First-principles data

NbCr2C2 in R-3m, no. 166; r2SCAN; volume per atom 10.5 A^3/atom
Ti2SSeTe2 in Pm, no. 6; optB88-vdW; density of electronic states g(E) within roughly 0.2 eV on either side of the Fermi level 0.383 states/eV per atom
Zr2MgIn in I4/mmm; MACE-MPA-0 (machine-learned potential); E_f -0.19 eV per atom
stannous sulfide in Cmc21, no. 36; TASK; calculated E_g (direct) 1.976 eV; vs measured: SnS (alpha-SnS, orthorhombic Pnma): smallest direct gap = 1.39 eV (single crystal, 27 K, spectroscopic ellipsometry)
Y3AgZn2 in P4/mmm, no. 123; PBEsol; (ρλ)_ab 16.07 10⁻¹⁶ Ω m²; ρλ along the c-axis 20.20 10⁻¹⁶ Ω m²; ν_H 0.291; longitudinal sound velocity v_l (polycrystalline) 4.248 km/s; polycrystalline transverse sound velocity 2.305 km/s; Debye temperature from elastic constants 272.7 K
GeHfO4 in C2221, no. 20; r2SCAN; average electron effective mass 0.69 mₑ
antiperovskite Sr3SnO; LDA; volume per atom 25.6 A^3/atom
Sr2CrNbO6 in C2/m, no. 12, uniaxially strained by +2% along [010]; PBEsol (remark: not the ground state); maximum spin magnetic moment on a single atom 2.343 μ_B; strain-induced change in total energy 3.655 meV per atom; uniaxial stress σ (positive in tension) 4.878 GPa
CaCu2GeS4 in I222, no. 23; LAK; calculated E_gap 1.74 eV
AuSn2In in I4/mmm, no. 139; mBEEF; E_f 0.06 eV per atom
AuIrO2 in P63/mmc, no. 194, in the AuAlO2 lattice; PBEsol (remark: doubtful: two programs disagree under PBEsol; without LO-TO splitting); top zone-centre optical mode 761 1/cm
Hf2TiTe6 in P-3m1; rVV10; E_f -0.71 eV per atom
CuAl2Se3I in Cm, no. 8; r2SCAN; average electron effective mass 0.21 mₑ
NaAlPo2 in I4/mcm, no. 140; PBEsol; average electron effective mass 0.23 mₑ
Sc4PdNi2Cu in R-3m; rev-vdW-DF2; calculated E_gap 0.00 eV
Ti2MoAl in P4/mmm, no. 123; PET-OMat-S (machine-learned potential); min. optical phonon freq. at Γ (imag. as negative) 164.3 1/cm
PbSiAs2 in I-42d; LDA; calculated E_gap 0.00 eV
Y2CrN in R-3m, no. 166, +1.5% (0001) biaxial strain; SevenNet-l3i5 (machine-learned potential); min. optical phonon freq. at Γ (imag. as negative) 101.7 1/cm
CaSnSe2 in R-3m, no. 166; LDA; E_f -1.30 eV per atom
BaPd in R-3m; PBEsol (remark: doubtful); min. optical phonon freq. at Γ (imag. as negative) 50.28 1/cm; phonon resistivity ρ_ph perpendicular to c at T = 300 K 39.64 μΩ-cm; c-axis ρ_e-ph at 300 K 38.70 μΩ-cm; electron-phonon interaction constant lambda 0.132; electron mean free path λ (300 K) 17.01 nm
Cs2NaRhCl6 in Fm-3m, no. 225; HISS+SOC; calculated E_g (direct) 3.882 eV
YAgSe2 in P212121, no. 19; r2SCAN; volume per atom 24.9 A^3/atom
Ca2LaRuO6 in P-1; PBEsol (remark: not the ground state); magnetization M 0.30 μB/atom
Rb2AgIrCl6 in I4/m, no. 87; r2SCAN; C33 42.52 GPa; C44 6.46 GPa; ν_H 0.390; longitudinal sound velocity v_l (polycrystalline) 3.225 km/s; polycrystalline transverse sound velocity 1.369 km/s; Debye temperature from elastic constants 156.5 K